Simulation summary

| Compound | Space group | System | experiment | Functional | Result |
|---|---|---|---|---|---|
| CdSnO3 (cadmium metastannate) | C2/m, no. 12 | biaxially strained by -2.4% in the (100) plane | unstrained CdSnO3 (Pnma): band gap = 3.0 eV (powder) | DFT (LDA) | calculated direct band gap 0.523 eV |
| MgZnO2 | R-3m | +3% uniaxial strain along [0001] | - | DFT-PBE | average lateral strain -0.608 % |